With PBE, we obtain for tetragonal Zr2CN (space group P4/mmm) a V/N of 12.5 Å³/atom. With PBE, we obtain for monoclinic ScTaMo2 (space group P2/m) ((001) in-plane biaxial strain of +2%) a calculated band gap E_g of 0.00 eV. With PBE, we obtain for trigonal KTlCl2 (space group P-3m1) (lattice parameters set to KTlBr2 values) a calculated direct band gap of 3.683 eV. Calculations on orthorhombic SnPbGe2 (space group Pmm2) (-0.8% uniaxial deformation along [001]) with PBE yield an a of 4.364 angstrom, a unit-cell edge length b of 4.496 angstrom, a lattice parameter c of 6.411 angstrom, a ρ of 6.220 g/cm3, a mean distance to the closest neighbouring atom of 2.657 angstrom and a d_min(Sn–first shell) of 2.708 angstrom. Calculations on a nanosheet of As2ScSbSe2Te4 with PBE (remark: doubtful) yield an ionisation energy of 5.46 eV. In the lab, InN (wurtzite, P63mc) shows a density of 6810 kg/m³ (300 K). With PBE, we obtain for B1 InN (relaxed from the rocksalt structure) a ρ of 8.243 g/cm3, a mean distance to the closest neighbouring atom of 2.350 angstrom, an a of 4.700 angstrom and a shortest In nearest-neighbor distance of 2.350 angstrom. Calculations on orthorhombic TaW2MoTe8 (space group Pmm2) with rev-vdW-DF2 yield an electronic density of states near the Fermi level (within about 0.4 eV) of 0.415 states/eV per atom. Measurements on unstrained Nb3Ga (Pm-3n) find a volume of 17.21 Å³/atom (diffraction). With PET-OMAD-S (machine-learned potential), we obtain for A15 Nb3Ga (space group Pm-3n) (+1.5% uniaxial deformation along [001]) a V/N of 16.9 Å³/atom.